Formula	Symmetry	Case	Method	Volume [Å³ per atom]	experiment
CaGaGeH	P3m1, trigonal	biaxially strained by +1% in the (0001) plane	DFT-PBE	18	unstrained CaGaGeH (P3m1): volume 17.90 Å³/atom (diffraction)
CdSn$_{2}$CuO$_{4}$	P4mm, tetragonal	under 2 GPa	optB88-vdW	16	-
ordered MoS$_{1.25}$Se$_{0.75}$	P3m1, trigonal	biaxially strained by +2.4% in the (0001) plane	PBE+D3(BJ)	19	-
Sr$_{4}$MgV$_{3}$O$_{12}$	P1, triclinic	-	PBE+U	12	-
TiB	Pnma	-	DFT-PBEsol	10	volume 10.67 Å³/atom (diffraction)
CeFeCoGe$_{2}$	I-4m2, tetragonal	biaxially strained by +1% in the (001) plane	PET-OMat-S (machine-learned potential)	17	-
Co$_{2}$HfSi$_{2}$	I4/mmm, tetragonal	-	DFT-PBEsol	13	-
ordered Ge$_{0.5}$Sn$_{0.5}$TaC	P3m1, trigonal	biaxially strained by -0.5% in the (0001) plane	DFT-PBE	17	-
HfZr$_{2}$CN$_{2}$	P3m1, trigonal	-	DFT-PBE	12	-
RuCoNiAl$_{6}$	P3m1, trigonal	-	DFT-PBEsol	15	-
Rb$_{2}$MnSe$_{2}$	Ibam, orthorhombic	-	SevenNet-l3i5 (machine-learned potential)	35	volume 33.13 Å³/atom (diffraction)
hcp cadmium	-	+1.5% strain applied along the [11-20] axis	DFT-PBEsol	21	unstrained Cd (P63/mmc): volume 21.59 Å³/atom (diffraction)
CsGeI2Br	P4/mmm	-	SCAN	39	-
Hf$_{2}$Zr$_{2}$C$_{3}$N	R-3m, rhombohedral	biaxially strained by -3.6% in the (0001) plane	DFT-PBEsol	12	-
thallium metaphosphate	P-42$_{1}$c, tetragonal	+0.5% strain applied along the [001] axis	DFT-PBEsol	16	-
ordered FeAs$_{0.5}$Sb$_{0.5}$	Amm2, orthorhombic	biaxially strained by +3% in the (001) plane	DFT-PBEsol	15	-